| crystal | space group | system | theory | calculated E$_{g}$ [eV] | observed |
|---|---|---|---|---|---|
| CsCl-type RuSi | Pm-3m | -1% biaxial strain in the (001) plane | GGA-PBE | 0.00 | unstrained RuSi (P213): band gap = 0.26 eV (electrical transport) |
| Ag$_{2}$ZnO$_{4}$ | I4$_{1}$/a | - | HSEsol | 2.18 | - |
| Ba$_{2}$ZrPbO$_{6}$ | Fm$\bar{3}$m | -3% biaxial strain in the (001) plane | GW (G0W0@PBEsol) | 3.42 | - |
| CdSnSbCl | Amm2 | - | GGA-PBEsol | 0.00 | - |
| WO3 | P4/nmm | - | HSE | 1.69 | WO3 (phase not stated): band gap = 2.8 eV (orthorhombic) |
| ordered ZnSe$_{0.5}$Te$_{0.5}$ | R3m | +2% uniaxial strain along [0001] | GGA-PBE | 0.52 | unstrained ZnSe0.5Te0.5 (alloy, F-43m): band gap = 2.3 eV |
| yttrium orthoaluminate (YAlO$_{3}$) | I4/mcm | - | PBE0 | 6.05 | - |
| arsenic telluride (As$_{2}$Te$_{3}$) | - | 2D sheet | DFT-LDA | 0.69 | - |
| CsKPdBr$_{4}$ | Pmmm | +2.25% shear strain between [100] and [010] | HSE | 2.57 | - |
| IrTe2 | Pa-3 | - | GGA-PBEsol | 0.00 | IrTe2 (C2/m): band gap = 0 eV (a metal, no gap) |
| ordered Sr₀.₅Ca₀.₅CO₃ | Pmc2₁, #26 | +1.5% biaxial strain in the (001) plane | DFT-LDA | 4.64 | - |
| ZrTiPt$_{2}$Si$_{4}$ | Pm | +1.5% biaxial strain in the (010) plane | GGA-PBE | 0.00 | - |